DFT results

| Formula | Symmetry | System | Method | Remark | Result | experiment |
|---|---|---|---|---|---|---|
| Lu2HgO4 | C2/m | (100) surface | DFT-r2SCAN | - | γ_surf 0.67 J/m^2 | - |
| Dy2BC | Cmcm | spin-orbit: if heavy | anisotropic Eliashberg theory in r²SCAN | - | anisotropic Eliashberg Tc (r2SCAN, with any spin-orbit correction) 15.5 K | - |
| Ga2SeS | P3m1 | - | DFT-HSE06 | - | calculated minimum direct band gap 2.43 eV; calculated band gap in the presence of spin-orbit coupling 1.53 eV | - |
| bcc Co | - | (1 0 0)-oriented surface | DFT-r2SCAN | - | γ_surf 2.68 J/m^2 | Co (phase not stated): mean surface energy 2.282 J/m² (high temperature, printed temperature unit doubtful) |
| ordered Ge0.25Si0.75O2 | P3221 | - | DFT-r2SCAN | - | largest principal value of the r2SCAN BTE lattice thermal conductivity tensor at room temperature 7.90 W/m-K | - |
| BiCoTeO6 | P-31c | - | r²SCAN+U | - | bulk modulus B0 160 GPa | - |
| LaCoNiAs2 | P4/nmm | (1 0 3)-oriented surface, without spin polarization | DFT-r2SCAN | - | γ_surf 1.18 J/m^2 | - |
| ZnAlON | Pmc21 | - | DD-RSH-CAM with spin-orbit coupling | - | calculated bandgap 4.46 eV | - |
| PbCl2-type BaBrCl | Pnma | - | a thermal average over PBEsol's bands (fitted to HSE06's) | - | electron conductivity effective mass (HSE06) 0.632 m₀ | - |
| HgBeS2 | I-42d | - | HSEsol | - | net magnetization 0.00 μ_B/atom | - |
| Ni4As3Se5 | R3 | - | r²SCAN+rVV10 | - | bulk modulus B0 94 GPa | - |
| AgIn2AsSe2 | I-4m2 | - | Boltzmann equation in r²SCAN+rVV10 | without scattering by electrons | lattice thermal conductivity anisotropy ratio κ_max/κ_min at room temperature (BTE, r2SCAN) 2.25; 300 K lattice thermal conductivity (LTC) in the lowest-κ direction from r2SCAN Boltzmann transport calculations 0.73 W/m-K; directionally averaged lattice thermal conductivity κL at room temperature from the r2SCAN phonon BTE 1.34 W/m-K | - |
| Y2BeO4 | Pnma | - | r²SCAN+rVV10 | - | formation enthalpy -3.64 eV atom⁻¹ | - |
| ZrSi2 | Fddd | - | DFT-r2SCAN | - | atomic volume 16.6 Å³ per atom | ZrSi2 (Cmcm): volume 16.79 Å³/atom (diffraction) |
| ψ-Au3In2 | - | (01-12)-oriented surface | r²SCAN+rVV10 | - | work function φ 4.65 eV | - |
| Ho3CrO6 | R-3 | - | DFT-r2SCAN | - | atomic volume 13.2 Å³ per atom | - |